Measurements on NdPt2 (Fd-3m) find a volume of 18.98 Å³/atom (diffraction). Calculations on NdPt2 in Fd-3m with vdW-DF3-opt2 yield a volume of 19.4 Å³/atom.
Experiment gives PbCl2 (Pnma) a formation enthalpy of -359.6 kJ/mol (PbCl2 structure). Calculations on cotunnite (PbCl2) in Pnma with r²SCAN yield a formation enthalpy of -1.40 eV per atom.
With B3LYP, we obtain for LuAu2 in I4/mmm a volume of 21.1 Å³/atom.
Experiment gives Bi4Ge3O12 (I-43d) a band gap of 4.1 eV (eulytite, 298 K, approximate). With G₀W₀@PBE, we obtain for Bi4Ge3O12 in I-43d (on the r2SCAN structure) a calculated VBM–CBM gap of 5.34 eV.
With r2SCAN+D3, we obtain for inverse spinel CoGa2O4 in Imma a spin moment of cobalt of 2.52 μB.
In the lab, IrSn2 (Fm-3m) shows a = 6.338 Å (fluorite type). Calculations on IrSn2 in Fm-3m with PBE yield a cell length a of 6.434 Å.
Experimentally, BeTe (F-43m) has an electronic permittivity of 7 (zinc blende, 298 K, infrared reflection). With r2SCAN with spin-orbit coupling, by independent particles and with the shift to HSE06's gap, we obtain for BeTe in F-43m (on the r2SCAN structure) an optical dielectric constant of 6.70.
Calculations on spinel CdCr2O4 in Fd-3m with r2SCAN, with HSE06's ε∞ yield a static dielectric constant κ of 10.0.